SrO (strontium monoxide) in P63/mmc, started as wurtzite; TM; volume per atom 20.4 Å³ per atom; vs expt.: SrO (Fm-3m): volume = 17.18 Å³/atom (diffraction)
CsCaAs in P4/nmm; WC; volume per atom 36.0 Å³ per atom
SnCdCu2SSe3 in Cm, +1% uniaxial strain along [010]; DFT (PBEsol); volume per atom 23.2 Å³ per atom
Sb2S2Se in R-3m, -1.5% biaxial strain in the (0001) plane; HSE06+D3; volume per atom 24.9 Å³ per atom
potassium gold chloride KAuCl2 in P63/mmc; r2SCAN meta-GGA; volume per atom 37.7 Å³ per atom
Co2Sn2Ge in P-3m1; optB88-vdW; volume per atom 16.8 Å³ per atom
Ag2KPTe4 in I-42m; HSE06 hybrid DFT; volume per atom 32.9 Å³ per atom
strontium chromium tantalum oxide Sr2CrTaO6 in I4/m; r2SCAN meta-GGA (remark: not the ground state); volume per atom 12.2 Å³ per atom
YNbO4 in I41/amd; DFT (PBEsol); volume per atom 14.4 Å³ per atom; vs expt.: YNbO4 (C2/c): volume = 12.36 Å³/atom (diffraction)
iridium platinum germanide IrPtGe4 in P4/mmm; optB88-vdW; volume per atom 18.6 Å³ per atom
CoNiZn2 in I4/mmm; HSE06 hybrid DFT; volume per atom 11.6 Å³ per atom
zirconium niobium ruthenium carbide ZrNbRuC in P63mc; DFT (PBEsol); volume per atom 14.3 Å³ per atom